B3LYP predicts that alpha-manganese(II) molybdate has a spin moment at the Mn site of 4.18 μB.
vdW-DF2 predicts that mullite-type BiMn2O5 has a spin moment at the Mn site of 3.04 μB.
Experiment gives Mn4Nb2O9 (P-3c1) an ordered moment of 5 μB (ordered corundum, for Mn). r2SCAN+U gives Mn4Nb2O9 (P-3c1) a spin moment at the Mn site of 4.20 μB.
RPBE predicts that hexagonal MnPtGa has a spin moment at the Mn site of 3.79 μB.
BEEF-vdW predicts that Mn2ZnAs2 (P-3m1) has a spin moment at the Mn site of 3.47 μB.
Experiment gives MnFe2O4 (Fd-3m) an ordered moment of 4.6 μB (spinel, powder, for Mn, 4.2 K, mean over tetrahedral A site, about 81% Mn, rest Fe, neutron diffraction) and an ordered moment of 4.6 μB (spinel, powder, for Fe, 4.2 K, mean over octahedral B site, mostly Fe, some Mn, neutron diffraction). B3LYP gives spinel Mn ferrite (Fd-3m) a spin moment at the Mn site of 3.92 μB and a spin moment at the Fe site of 3.97 μB.
Measurements on MnSO4 (Cmcm) find an ordered moment of 4.8 μB (orthorhombic, for Mn, 4.2 K). DFT-PBE predicts that manganese sulphate (Cmcm) has a spin moment at the Mn site of 4.12 μB.
In experiments on MnB2 (P6/mmm), the ordered moment is 2.6 μB (powder, for Mn, neutron diffraction). DFT-PBE predicts that AlB2-type manganese diboride (P6/mmm) has a spin moment at the Mn site of 2.22 μB.
optB86b-vdW gives Cu2MnIn (Fm-3m) a spin moment at the Mn site of 3.57 μB.
As measured, MnPt (P4/mmm) has an ordered moment of 4.3 μB (for Mn, atomically ordered). vdW-DF2 predicts that L10 platinum manganese has a spin moment at the Mn site of 3.79 μB.
DFT-r2SCAN predicts that Mn3Ta2O8 (I4_1/a) has a spin moment at the Mn site of 4.22 μB.
In experiments on YMnO3 (P63cm), the ordered moment is 2.9 μB (hexagonal, for Mn, 30 K, neutron powder diffraction). DFT-r2SCAN gives YMnO3 (P63cm) a spin moment at the Mn site of 3.17 μB.